First-principles data

Ca4RhAu3 (space group R-3m) / mTASK / D(E) averaged from about 0.4 eV below to about 0.4 eV above E_F 0.433 states/eV per atom
SrCaPtAu (space group F-43m), (110) surface, 7.6 Å film / HSE06 / computed energy gap 0.0 eV
ScZrIn (space group I4mm), (100) surface, 8.2 Å film / MACE-MPA-0 (machine-learned potential) / surface energy γ 1.4 J m-2
Sc2PdAu (space group P4/mmm), (110) surface, 9.4 Å film / PBEsol / work function 3.5 eV
Sc4Cu2ZnAl(11-20) surface (space group R-3m), 11.6 Å thin film / r²SCAN+rVV10 / surface energy γ 1.6 J m-2
IrAuSn4, (101) film, about 11 Å thick ({111} on the underlying cubic axes), with Ge for the outermost Sn / PBEsol / work function 4.5 eV
Cu2SiTe3(100) surface (space group Imm2), 4.2 Å thin film / r²SCAN+SOC / electron affinity (EA) 3.9 eV
CaMg14Zr (space group P4/mmm), neutral magnesium vacancy defect (site 1 of 5), 32-site supercell, all Δμ = 0 relative to the elemental phases / r2SCAN / formation energy E_f 1.2 eV
VWGe4 (space group P4/mmm) / SevenNet-l3i5 (machine-learned potential) / single-crystal elastic constant C44 71.66 GPa / ν (Hill average) 0.320 / aggregate compressional wave velocity V_P 4.697 km/s / transverse elastic wave velocity in the polycrystal 2.418 km/s / Debye temperature Θ_D from the average sound velocity 326.2 K
Ge2As2Te5 (space group P-3m1), niobium dopant on an arsenic site, 1/8 substitution / HSE06 (remark: doubtful: it includes the strain energy of another functional's geometry) / substitution energy E_sub -1.0 eV
TaNi (space group P4/nmm), (001) surface, 17.3 Å film / TM / work function 4.6 eV
Cd3Hg2S4Se(100) surface (space group I-4m2), 6.3 Å thin film / r2SCAN / E_vac − E_VBM 5.6 eV
ZrSnO4(001) surface (space group C2/c), 5.7 Å thin film / HSE06 / nearest-neighbor distance averaged over all atoms 2.032 Å / slab thickness between the outermost nuclei 4.923 Å / smallest interatomic separation 1.995 Å
WSSe (space group Pnnm) / r²SCAN+D3(BJ) / optical absorption threshold at 10 per micron 1.976 eV / reflectivity R(λ = 589 nm) 37.90 % / RI at 589 nm 4.115 / k (589 nm) 0.585 / RI at 193 nm 2.081 / k (193 nm) 2.554
FePt2 (space group P6_3/mmc) / r2SCAN / average volume per atom 15 Å^3/atom
TlAsS2 (space group P-1), 2D sheet, 2-layer-thick film / HSE12 / computed smallest direct gap 2.308 eV; vs expt.: bulk TlAsS2 (lorandite, P21/c): band gap = 1.8 eV
MnCo2Sn (space group Fm-3m), rhodium dopant on a cobalt site, 1/16 substitution / optPBE-vdW (remark: doubtful: it includes the strain energy of another functional's geometry) / substitution energy E_sub -0.5 eV
Ba2Au3Zn4Ge (space group P-4m2), neutral zinc vacancy defect (site 2 of 3), 30-site supercell / r²SCAN+SOC / D(E) averaged from about 0.4 eV below to about 0.4 eV above E_F 0.413 states/eV per atom
Zr4PdAg (space group P4/mmm) / EAM (force field) / lowest zone-center optical phonon frequency (negative if imaginary) 79.21 cm-1
full-Heusler MnCo2Ge, cadmium dopant on a manganese site, 1/8 substitution / PBEsol+DMFT / maximum dynamically screened moment of a d shell in the paramagnetic state 3.453 Bohr magnetons / largest unscreened (instantaneous) d-shell local moment 3.626 Bohr magnetons
γ-CuI / PBEsol / average volume per atom 26 Å^3/atom; vs expt.: volume = 29.08 Å³/atom (diffraction)
Hf2RuZn (space group P4/mmm) / HSE06 (remark: doubtful) / average Fermi velocity 5.247 10⁵ m/s
InGa4N5 (space group Imm2), oxygen dopant on a nitrogen site (next to 2 Ga and 2 In), 1/15 substitution / PBEsol / substitution energy E_sub -1.6 eV
CaPdCuZn (space group R3m) / PBEsol / average volume per atom 19 Å^3/atom